Simulation summary

[DFT-HSE06] MoO₃-II (space group P2₁/m, No. 11): theoretical band-gap energy = 3.30 eV [lab value: MoO3 (orthorhombic layered, Pnma): band gap = 3.0 eV]
[r2SCAN+rVV10] PtPdSe4 (space group P21/c): lowest optical-branch frequency at the BZ center (negative for an imaginary mode) = 11.93 cm-1
[MACE-MPA-0 (machine-learned potential)] tetragonal CaSr₅Ge₂O₂ (space group I4/mmm, No. 139) (remark: doubtful: the cell and its end members may not have kept one structure): formation energy referenced to the Pm3̄m phases of Ca₃GeO and Sr₃GeO = 6.116 meV per atom
[PET-MAD-S 1.6 (machine-learned potential)] tetragonal SnCdN₂ (space group I4̄2d, No. 122) (remark: without LO-TO splitting): highest phonon wavenumber at q = 0 (without LO–TO splitting) = 660 cm-1
[DFT-PBEsol] SrLaCu2As2 (space group P-3m1): K_0 = 78 GPa
[DFT-r2SCAN] trigonal AlYSc₂N₄ (space group P3m1, No. 156) (remark: without LO-TO splitting): highest phonon wavenumber at q = 0 (without LO–TO splitting) = 701 cm-1
[DFT-HSE06] Mg3CdIn2Bi2 (space group Fmmm): electronic DOS in a window of about ±0.4 eV centered on the Fermi energy = 0.323 states/eV per atom, highest Γ-point phonon frequency of the simulation cell = 184.8 cm-1, formation energy referenced to the P4/mmm phases of Mg₂InBi and Cd₂InBi = -8.796 meV per atom
[r2SCAN+SOC] RhB (space group Immm): cell volume per atom = 10.7 Å³/atom
[HSEsol] tetragonal GaSn₂Zr (space group I4/mmm, No. 139): lowest optical-branch frequency at the BZ center (negative for an imaginary mode) = 76.30 cm-1
[DFT-HSE06] CoPt8 (space group I4/mmm), at 15 GPa: cell volume per atom = 14.2 Å³/atom
[DFT-PBEsol] orthorhombic MgCs₂IBr₃ (space group Immm, No. 71): isotropic aggregate V_P = 2.477 km/s, S-wave velocity of the polycrystalline material = 1.278 km/s, Debye temperature (elastic) = 126.0 K
[vdW-DF3-opt2] monoclinic SnGe₃ (space group Cm, No. 8): theoretical band-gap energy = 0.00 eV
[GFN1-xTB (tight binding)] cubic NiSi₂ (space group Fm3̄m, No. 225), (110) plane strained biaxially by -0.75% (remark: without LO-TO splitting): highest phonon wavenumber at q = 0 (without LO–TO splitting) = 201 cm-1
[LAK] tetragonal Al₃CuP₂Se₂ (space group P4̄m2, No. 115) (remark: doubtful: it includes the strain energy of another functional's geometry): enthalpy of formation = -0.75 eV atom⁻¹
[DFT-r2SCAN] rhombohedral Sb₄AlN₅ (space group R3m, No. 160): cell volume per atom = 19.1 Å³/atom
[DFT-PBEsol] MgPbCdSnTe4 (space group P2/m): cell volume per atom = 29.4 Å³/atom
[DFT-PBEsol] Sc3AlSi2 (space group Immm), +3.38% shear strain between [100] and [010]: electronic DOS in a window of about ±0.2 eV centered on the Fermi energy = 0.588 states/eV per atom, strain energy per atom = 7.012 meV per atom, shear stress = 3.629 GPa
[DFT-HSE06] ferroelectric orthorhombic HfO₂, external pressure of 5 GPa: theoretical smallest valence-to-conduction band gap at the same k-point = 6.341 eV [lab value: HfO2 (monoclinic, P21/c) at ambient pressure: smallest direct gap = 5.61 eV (powder, 300 K, diffuse reflectance)]
[DFT-r2SCAN] orthorhombic Cu₄Mg₄SrBa (space group Cmmm, No. 65): calculated density = 4.195 g/cm³, mean nearest-neighbour (NN) spacing = 2.782 angstrom, a-axis lattice constant = 6.227 angstrom, b-axis lattice constant = 11.80 angstrom, lattice parameter c = 6.210 angstrom, mean nearest-neighbour (NN) distance of barium for a coordination number of 16 = 3.520 angstrom
[PET-OMat-S (machine-learned potential)] Ba2Ni2In (space group R-3m), at 2 GPa: lowest optical-branch frequency at the BZ center (negative for an imaginary mode) = 34.07 cm-1
[DFT-r2SCAN] hexagonal Zn₃Au₂La (space group P6/mmm, No. 191), in the LaRh₂Zn₃ lattice: ρλ product along [001] = 7.910 10⁻¹⁶ Ω m²
[r2SCAN+rVV10] rhombohedral ZnMgBa₆O₈ (space group R32, No. 155): theoretical band-gap energy = 2.51 eV
[DFT-r2SCAN] InGa2N3 (space group Imm2), -1% biaxial strain in the (100) plane: cell volume per atom = 12.5 Å³/atom
[PET-OMat-S (machine-learned potential)] trigonal Sr₂BaO₃ (space group P3̄m1, No. 164): Voigt–Reuss–Hill shear modulus = 47.05 GPa, polycrystalline Young's modulus (Hill) = 117.0 GPa, C11 = 135.1 GPa, C12 = 44.70 GPa, C13 = 45.27 GPa, C33 = 144.4 GPa